DFT results

## CsCl-type PtSc
AM05 results
lattice constant a: 3.257 Å
observed: a = 3.268 Å

## sphalerite-type cuprous fluoride
optB88-vdW results
lattice constant a: 4.842 Å

## antifluorite Li2Se (Fm-3m)
vdW-DF3-opt2 results
lattice constant a: 5.962 Å
observed: a = 6.01 Å (cF12)

## antifluorite Li2Te (Fm-3m)
r²SCAN results
lattice constant a: 6.525 Å
observed: a = 6.5 Å (fluorite, X-ray diffraction)

## GdNi (Cmcm)
HSE06+D3 results
lattice constant a: 3.601 Å
lattice constant b: 9.908 Å
lattice constant c: 4.291 Å
observed: a = 3.764, b = 10.329, c = 4.242 Å (diffraction, on the paper's own axes)

## PbO-type iron monotelluride
MS2 results
lattice constant a: 3.561 Å
lattice constant c: 7.110 Å
observed: a = 3.82, c = 6.29 Å (295 K, powder X-ray diffraction)

## monoclinic cadmium metasilicate
r²SCAN results
lattice constant a: 6.973 Å
lattice constant b: 7.266 Å
lattice constant c: 15.072 Å
observed: a = 6.946, b = 7.256, c = 15.07 Å (on the paper's own axes)

## rhombohedral elemental bismuth
revPBE results
lattice constant a: 4.595 Å
lattice constant c: 12.598 Å
observed: a = 4.546, c = 11.862 Å (rhombohedral layered (hexagonal setting), single crystal, 300 K, X-ray diffraction)